* Al2BNP2 [Cm]: GGA-PBEsol volume 13.8 Å³/atom
* Ge3Ga3Sb3SeS2 [P31m], +2% axial strain in the [11-20] direction: OFR2 calculated band gap 0.56 eV
* In2GaAl2P3Sb2 [Cm]: GGA-PBEsol volume 25.4 Å³/atom
* In2Ga2P3As [Fmm2]: GFN1-xTB (tight binding) volume 24.2 Å³/atom
* Ti5Al2 [C2/m], P = 6 GPa: GGA-PBEsol volume 15.4 Å³/atom
* CaPdCuGe2 [I-4m2]: r2SCAN meta-GGA volume 18.1 Å³/atom
* AuAg2Zn [P4/mmm], same cell size and shape as AuCu2Zn: optB88-vdW (remark: without LO-TO splitting) highest zone-center phonon frequency 272 cm-1
* Ba2AlAu [Amm2]: DFT-LDA formation energy -0.45 eV/atom
* HfTiSn4 [I422]: r2SCAN meta-GGA (remark: doubtful: two programs disagree under PBEsol) highest zone-centre vibration of the computed cell 241.2 cm⁻¹
* In4AlSb5 [I-4m2]: r2SCAN meta-GGA volume 34.0 Å³/atom
* AlTiZnGa [Pmmm]: GGA-PBEsol phonon-limited resistivity at 300 K 7.0 μΩ cm
* Mg2RhAl3 [R-3m]: r2SCAN meta-GGA lattice constant a 5.275 Å, lattice constant c 12.44 Å, density 3.865 g/cm³, mean distance to the nearest neighbour 2.706 Å
* Ba4CaTe5 [I4/mmm], +2.4% biaxial strain in (110), no Poisson relaxation: r2SCAN meta-GGA energy relative to the unstrained cell 11.68 meV/atom, mean in-plane stress, positive in tension 1.729 GPa
* Ba3V2O8 [R-3m]: r2SCAN meta-GGA calculated band gap 4.19 eV; vs observed: band gap = 3.57 eV (powder, UV-vis diffuse reflectance)
* calcite CaCO3 [R-3c], P = 4 GPa: MS0 volume 11.9 Å³/atom; vs observed: CaCO3 (R-3c) at ambient pressure: volume = 12.25 Å³/atom (diffraction)
* K2SnMg2Te4 [C2/m]: r2SCAN meta-GGA formation energy -0.97 eV/atom
* AlBN2 [Pmc21], (100) in-plane biaxial strain of -2.4%: HSE06+BSE refractive index at 589 nm with excitons 2.259
* Pb4Cd2Se3Te3 [Cm]: GGA-PBEsol formation energy -0.40 eV/atom
* WVSi2 [P-6m2]: GGA-PBEsol (remark: without LO-TO splitting) highest zone-center phonon frequency 445 cm-1
* BaV2PdO8 [P-3], (11-20) in-plane biaxial strain of -1%: HSE06 hybrid DFT calculated smallest direct gap 3.444 eV
* Ca6Ge2O [Fm-3m], on the lattice of Ca6Sn2O: r2SCAN meta-GGA (remark: without LO-TO splitting) highest zone-center phonon frequency 324 cm-1
* WNiIrRh [I-4m2]: GGA-PBEsol elastic constant C13 259.4 GPa, elastic constant C33 481.2 GPa, elastic constant C44 181.3 GPa, Poisson's ratio (Hill average) 0.300, longitudinal speed of sound in a polycrystal 5.593 km/s, transverse speed of sound in a polycrystal 2.991 km/s
* PtSnS [Pca21]: LAK calculated band gap 0.98 eV
* Ge3Si [R3m]: AM05 calculated smallest direct gap 0.339 eV
* Ac2SeSBr2 [P-4m2], (001) in-plane biaxial strain of +1%: r2SCAN+D3(BJ) static dielectric constant 12.2
* Zn3CdSb8 [P1]: PBEsol+D3(BJ) (remark: doubtful: it includes the strain energy of another functional's geometry) formation energy 0.15 eV/atom
* Ti6O [Cmmm]: HSE06 hybrid DFT calculated band gap 0.00 eV
* zinc-blende ZnS, +1.6% biaxial strain in (110), no Poisson relaxation: GGA-PBEsol (remark: without LO-TO splitting) highest zone-center phonon frequency 265 cm-1; vs observed: unstrained ZnS (F-43m): highest zone-centre phonon = 277 cm⁻¹ (Raman scattering at room temperature)
* Cd3Zn2Se2Te3 [Imm2]: HSE12+SOC calculated band gap 1.49 eV
* Ta2Ti2GeSi [P4mm], shear strain of +1.5% between the [110] and [001] directions: r2SCAN meta-GGA lowest optical phonon at the zone centre (negative if imaginary) 76.68 cm⁻¹
* CaSc2Au3 [P4/mmm]: SevenNet-l3i5 (machine-learned potential) bulk modulus 82 GPa
* Ta2WMoC4 [Pmm2], same cell size and shape as Ta2WMoN4: r2SCAN meta-GGA electron-phonon coupling constant λ 1.266, electrons' mean free path at 300 K 2.632 nm